Within DFT-PBEsol, the Ti-Ga-Sn compound Ti$_{4}$GaSn in #187 (-4.5% biaxial strain in the (11-20) plane, other dimensions held) is found to have a softest optical mode frequency at q = 0 (negative if unstable) of 90.29 cm⁻¹. the Fe-Al compound Fe$_{7}$Al$_{2}$ in #164 was studied in DFT-r2SCAN, where its formation energy from the elements equals -0.16 eV atom⁻¹. the Ta-V-Ru compound TaV$_{2}$Ru in #216 was studied in PET-OMat-S (machine-learned potential), where its G$_{H}$ equals 77.79 GPa, its modulus of elasticity (Hill average) equals 208.3 GPa, its elastic stiffness coefficient c$_{11}$ equals 371.9 GPa, its elastic stiffness coefficient c$_{12}$ equals 137.4 GPa, its elastic stiffness coefficient c$_{44}$ equals 58.79 GPa and its Poisson's ratio (Hill) equals 0.339. francium platinum fluoride (FrPtF$_{6}$) in #166 (+1% biaxial strain in the (0001) plane) was studied in HSE03 (remark: doubtful: the run may have ended in a false, metastable or unconverged electronic or spin state; without LO-TO splitting), where its highest Γ-point phonon frequency equals 653 cm⁻¹. TiNb2C2 in R-3m was studied in DFT-r2SCAN, where its D(E) averaged from about 0.2 eV below to about 0.2 eV above E$_{F}$ equals 0.259 states/eV per atom, its direction-averaged Drude plasma frequency equals 3.378 eV, its ab-plane unscreened plasma frequency equals 3.480 eV, its c-axis Drude plasma frequency equals 3.166 eV, its directionally averaged resistivity–mean free path product equals 23.14 10⁻¹⁶ Ω m² and its ab-plane ρ × λ equals 22.34 10⁻¹⁶ Ω m². Pb$_{3}$Cd$_{2}$SeTe$_{4}$ in #166 was studied in SCAN, where its cell volume per atom equals 30.5 A^3/atom. Within DFT-HSE06, ordered In$_{0.5}$Ga$_{0.5}$P in #8 is found to have a formation energy from the elements of -0.39 eV atom⁻¹. Within TASK, Mg2HgP2 in P3m1 (remark: doubtful) is found to have a CBM effective mass of 0.31 m_e. potassium lithium antimonide (KLi$_{2}$Sb) in #160 was studied in DFT-PBEsol, where its softest optical mode frequency at q = 0 (negative if unstable) equals 58.26 cm⁻¹, its κ$_{l}$,avg (300 K) equals 2.288 W/mK, its phonon thermal conductivity perpendicular to the c-axis at 300 K equals 2.775 W/mK, its κ$_{L}$,c(300 K) equals 1.314 W/mK and its orientation-averaged phonon thermal conductivity at 300 K for isotopically pure material equals 2.303 W/mK. the Ti-Ta-Cu compound Ti$_{2}$TaCu$_{3}$ in #10 was studied in DFT-PBEsol, where its crystallographic density D$_{x}$ equals 9.254 g/cm3, its average nearest-neighbour interatomic distance equals 2.641 Å, its a equals 4.649 Å, its length of lattice vector b equals 2.762 Å, its unit-cell edge length c equals 6.533 Å and its cell angle beta (conventional cell) equals 90.93 deg. magnesium lead selenide (Mg$_{3}$PbSe$_{4}$) in #121 was studied in DFT (LDA), where its calculated lowest direct band-gap energy E$_{dir}$ equals 2.181 eV. Ta$_{2}$SiB in #194 (on the lattice of Ta2GaB) was studied in HISS+SOC, where its D(E) averaged from about 0.2 eV below to about 0.2 eV above E$_{F}$ equals 0.209 states/eV per atom. Within GW (G0W0@PBE), gallium aluminum antimonide (GaAl$_{2}$Sb$_{3}$) in #156 (at 2 GPa) is found to have a calculated bandgap energy of 1.14 eV. ordered Mg$_{0.5}$Zn$_{0.5}$Se in #166 was studied in DFT (LDA) (remark: without LO-TO splitting), where its highest Γ-point phonon frequency equals 275 cm⁻¹. TaRh2 in Cmcm (-3.6% biaxial strain in the (010) plane) was studied in DFT-PBEsol (remark: without LO-TO splitting), where its highest Γ-point phonon frequency equals 252 cm⁻¹. Within r2SCAN+SOC, TiSi4TaC6 in P3m1 (-1.2% biaxial strain in the (10-10) plane) (remark: doubtful: the average over energy may be far from the value at the Fermi level itself, and can even change the other way) is found to have a D(E) averaged from about 0.4 eV below to about 0.4 eV above E$_{F}$ of 0.158 states/eV per atom. CaLa$_{2}$GeN in #123 was studied in DFT-r2SCAN, where its softest optical mode frequency at q = 0 (negative if unstable) equals 71.47 cm⁻¹. the Li-Pd compound Li$_{5}$Pd in #189 was studied in TPSS, where its cell volume per atom equals 16.1 A^3/atom. the Rh-Ni compound Rh$_{2}$Ni$_{3}$ in #71 was studied in MS-PBEl, where its D(E) averaged from about 0.2 eV below to about 0.2 eV above E$_{F}$ equals 1.055 states/eV per atom, its spin polarization P close to the Fermi level equals -45.65 % and its max. atomic spin moment m$_{s}$ equals 0.895 μB. Within DFT-r2SCAN, Ga$_{5}$AlP$_{4}$As$_{2}$ in #156 (+2% uniaxial strain along [11-20], other dimensions held) is found to have an E$_{strained}$ − E$_{unstrained}$ of 3.799 meV per atom and an axial stress under uniaxial loading (tensile positive) of 2.788 GPa. Within optPBE-vdW, the Pt-Pd-Pb compound PtPdPb in #12 is found to have a cell volume per atom of 19.2 A^3/atom. ZrPt$_{2}$S$_{4}$Se$_{2}$ in #8 was studied in rev-vdW-DF2, where its cell volume per atom equals 21.5 A^3/atom. gallium aluminum arsenide (Ga$_{5}$AlAs$_{6}$) in #156 was studied in DFT-r2SCAN, where its cell volume per atom equals 22.8 A^3/atom. calcium aluminum oxide (Ca$_{3}$Al$_{2}$O$_{6}$) in #139 was studied in r2SCAN+D3(BJ), where its cell volume per atom equals 11.3 A^3/atom. In the lab, Ca3Al2O6 (Pm-3m) shows a volume of 13.43 Å³/atom (diffraction). the W-Rh compound W$_{4}$Rh in #139 was studied in DFT-PBEsol (remark: without LO-TO splitting), where its highest Γ-point phonon frequency equals 184 cm⁻¹. calcium magnesium bismuth arsenide (CaMg$_{2}$BiAs) in #156 was studied in TASK, where its calculated lowest direct band-gap energy E$_{dir}$ equals 2.276 eV. Within SevenNet-0 (machine-learned potential), the Mo-V-Fe-Al compound MoVFeAl in #99 is found to have a softest optical mode frequency at q = 0 (negative if unstable) of 86.16 cm⁻¹. Within PET-OMat-S (machine-learned potential), GaBP$_{2}$ in #115 (+0.8% uniaxial strain along [100]) is found to have a cell volume per atom of 16.0 A^3/atom. Within DFT-PBEsol, NaBC in #194 (-3% biaxial strain in the (0001) plane) is found to have an E$_{strained}$ − E$_{unstrained}$ of 33.01 meV per atom and a direction-averaged in-plane stress σ$_{ip}$ (positive for tension) of -19.74 GPa. copper scandium indium nitride (CuSc$_{2}$InN) in #123 was studied in N12, where its D(E) averaged from about 0.2 eV below to about 0.2 eV above E$_{F}$ equals 0.475 states/eV per atom. Within MACE-MPA-0 (machine-learned potential), Nb$_{4}$B$_{2}$SnTe in #187 is found to have a G$_{H}$ of 85.04 GPa, a modulus of elasticity (Hill average) of 218.6 GPa, an elastic stiffness coefficient c$_{11}$ of 246.0 GPa, an elastic stiffness coefficient c$_{12}$ of 89.43 GPa, an elastic stiffness coefficient c$_{13}$ of 141.5 GPa and an elastic stiffness coefficient c$_{33}$ of 333.0 GPa. the Ru-Sn compound RuSn$_{2}$ in #140 was studied in optB86b-vdW, where its D(E) averaged from about 0.4 eV below to about 0.4 eV above E$_{F}$ equals 0.688 states/eV per atom.